{"formula": "SnGe2SiSe8", "sg": "P2", "xc": "PET-OMat-S (machine-learned potential)", "bulk modulus [GPa]": 14}
{"formula": "Y₂ZrO₅", "sg": "No. 15", "case": "neutral oxygen vacancy (site 2 of 3), 32-atom simulation cell, with respect to the elemental phases", "xc": "AM05", "remark": "doubtful: it includes the strain energy of another functional's geometry", "formation energy E_f [eV]": 6.80}
{"formula": "LiAg₃ZrSe₄", "sg": "No. 215", "xc": "r2SCAN meta-GGA", "mh* (harmonic average over directions) [mₑ]": 0.627}
{"formula": "SnSSe", "sg": "C2/c", "case": "sheet, 3 layers", "xc": "r2SCAN+D3(BJ)", "energy of cleavage [J/m2]": 0.32}
{"formula": "CoAu3Al6", "sg": "P3m1", "case": "(11-20) surface, 8.5 Å film", "xc": "DFT-LDA", "remark": "doubtful: it includes the strain energy of another functional's geometry", "E_surf [J/m2]": 1.31}
{"formula": "Au₄Al", "sg": "No. 198", "xc": "r2SCAN meta-GGA", "average volume per atom [A^3/atom]": 17.0, "observed": "volume = 16.59 Å³/atom (diffraction)"}
{"formula": "NbFe₄B₂ (100)", "sg": "No. 65", "case": "6.7 Å thick film", "xc": "DFT (PBEsol)", "DOS within ~0.2 eV of EF [states/eV per atom]": 0.943, "spin polarization near EF [%]": -5.31, "highest spin magnetic moment among all atomic sites [μ_B]": 2.300}
{"formula": "η2-AlCu", "sg": "No. 12", "case": "tin-for-copper substitution (site 3 of 3), 1 out of 15", "xc": "r2SCAN meta-GGA", "DOS within ~0.4 eV of EF [states/eV per atom]": 0.233}
{"formula": "MgBi₂Te₄", "sg": "No. 166", "case": "sheet, 1 monolayer", "xc": "HSE06+D3", "computed minimum direct band gap [eV]": 1.888, "mh* (harmonic average over directions) [mₑ]": 0.415}
{"formula": "BaCuCrS₃", "sg": "No. 11", "xc": "HSE06 hybrid DFT", "remark": "doubtful", "mh* (harmonic average over directions) [mₑ]": 0.919}
{"formula": "Al₂B₃N₅", "sg": "No. 44", "case": "germanium-for-boron substitution (site 2 of 2), 1 out of 15", "xc": "r2SCAN meta-GGA", "computed max. energy gap near EF [eV]": 3.468, "computed gap between the highest occupied and lowest unoccupied levels [eV]": 0.000}
{"formula": "TaNbSn", "sg": "I4mm", "case": "(110) surface, 12.4 Å film", "xc": "DFT-LDA", "remark": "doubtful: it includes the strain energy of another functional's geometry", "E_surf [J/m2]": 1.91}
{"formula": "HfTiPdCu", "sg": "P4mm", "xc": "DFT (PBEsol)", "ΔEf [eV atom⁻¹]": -0.39}
{"formula": "MgAl₂B₆ (101̄0)", "sg": "No. 191", "case": "9.1 Å thick film", "xc": "r2SCAN meta-GGA", "E_surf [J/m2]": 2.83}
{"formula": "MgNi₂Pd₂Ag₄", "sg": "No. 71", "xc": "r2SCAN meta-GGA", "density ρ [g/cm³]": 9.593, "average nearest-neighbor distance [angstrom]": 2.679, "lattice parameter along the a axis [angstrom]": 3.892, "unit cell dimension b [angstrom]": 8.328, "c [angstrom]": 8.395, "average distance from Pd to its 12 nearest neighbors [angstrom]": 2.749}
{"formula": "Fe₂NiGa inverse Heusler alloy", "case": "neutral nickel vacancy, 32-atom simulation cell, with respect to the elemental phases", "xc": "r2SCAN meta-GGA", "formation energy E_f [eV]": 1.71}